SrCa4Bi2O2 in Pmm2; AM05; mean atomic volume 24.7 A^3/atom
Mg3SnSi2O8 in C2/m, -1% biaxial strain parallel to (100); r²SCAN; mean atomic volume 11.9 A^3/atom
Y3MnAl3Ga2 in P-62m; r²SCAN; mean atomic volume 20.1 A^3/atom
CsHg in Pm-3m; HISS+SOC; mean atomic volume 48.1 A^3/atom
Zr2Ni12Si7 in P-3; r²SCAN+rVV10; mean atomic volume 12.1 A^3/atom
Ni2Pd2Au3In2 in P-1, ordered P-1 structure with 43% unlike-atom pairs; PBEsol; mean atomic volume 15.5 A^3/atom
In2SnP in P63/mmc; PBEsol; mean atomic volume 23.9 A^3/atom
Zr5Au3 in P4/mmm; LDA; mean atomic volume 19.7 A^3/atom
NaCuMnSe2 in Cm, +0.8% biaxial strain parallel to (001); MACE-MPA-0 (machine-learned potential); mean atomic volume 21.7 A^3/atom
SrHg2Ga2 in P4/nmm, +1% biaxial strain parallel to (110); PET-OMat-S (machine-learned potential); mean atomic volume 25.3 A^3/atom
NiAs-type IrSn, +0.75% biaxial strain parallel to (11-20); PBEsol; mean atomic volume 19.2 A^3/atom; vs measured: unstrained IrSn (P63/mmc): volume = 19.05 Å³/atom (diffraction)
NpP in P63/mmc; PBEsol; mean atomic volume 21.2 A^3/atom
Mg6Te5Se in C2/m, uniaxial strain ε = -1.2% along [010]; PBEsol; mean atomic volume 24.7 A^3/atom
NiFe in P42/mmc, initial space group P42/mmc; PBEsol; mean atomic volume 10.8 A^3/atom; vs measured: NiFe (P4/mmm): volume = 11.49 Å³/atom (diffraction)
Ru2Al3Ga in C2; TPSS; mean atomic volume 13.9 A^3/atom
RhPt3 in Pm-3m, +2.4% biaxial strain parallel to (001); PBEsol; mean atomic volume 14.9 A^3/atom